Calculated properties

KLi2BN2 [I4/mmm, tetragonal] was studied in HSE06 hybrid DFT, where its calculated least direct gap equals 4.96 eV and its calculated band gap with spin-orbit coupling equals 4.43 eV.

Rb3CuO3 [P-1] was studied in HSE06 hybrid DFT, where its calculated least direct gap equals 2.67 eV and its calculated band gap with spin-orbit coupling equals 2.67 eV.

Within HSE06 hybrid DFT, KNa2IrCl6 [R3] is found to have a calculated least direct gap of 3.81 eV, a calculated band gap with spin-orbit coupling of 3.64 eV and a calculated least direct gap with spin-orbit coupling of 3.65 eV.

Cs2HgFeBr6 [I4/mmm] was studied in HSE06 hybrid DFT, where its calculated least direct gap equals 2.07 eV and its calculated band gap with spin-orbit coupling equals 1.87 eV.

Na2PSeS2 [C2/m, monoclinic] was studied in HSE06 hybrid DFT, where its calculated least direct gap equals 3.84 eV and its calculated band gap with spin-orbit coupling equals 3.53 eV.

Within HSE06 hybrid DFT, alpha-cristobalite SiO2 is found to have a calculated least direct gap of 7.51 eV and a calculated band gap with spin-orbit coupling of 7.51 eV. Experimentally, SiO2 (P42/mnm) has an optical gap of 8.75 eV (single crystal, 290 K, optical absorption threshold). Experimentally, SiO2 (phase not stated) has a band gap of 9.0 eV (300 K).

MnP2O6 [C2/c] was studied in HSE06 hybrid DFT, where its calculated least direct gap equals 5.76 eV.

CuScSnS4 [Imma] was studied in HSE06 hybrid DFT, where its calculated least direct gap equals 0.84 eV, its calculated band gap with spin-orbit coupling equals 0.84 eV and its calculated least direct gap with spin-orbit coupling equals 0.84 eV.

Within HSE06 hybrid DFT, TlCdO(PO4) [C2/c, monoclinic] is found to have a calculated least direct gap of 3.01 eV, a calculated band gap with spin-orbit coupling of 2.72 eV and a calculated least direct gap with spin-orbit coupling of 3.01 eV.

K3TcO3 [Cmcm, orthorhombic] was studied in HSE06 hybrid DFT, where its calculated least direct gap equals 3.21 eV.

beta-Zn2P2O7 was studied in GW (G0W0@r²SCAN), where its calculated least direct gap equals 7.74 eV, its quasiparticle weight at valence top equals 0.81, its quasiparticle weight at conduction bottom equals 0.86, its calculated band gap with spin-orbit coupling equals 7.12 eV and its calculated least direct gap with spin-orbit coupling equals 7.74 eV.

Na2Cu2(P2O7)F2 [C2/c] was studied in r²SCAN+U, where its calculated least direct gap equals 2.73 eV.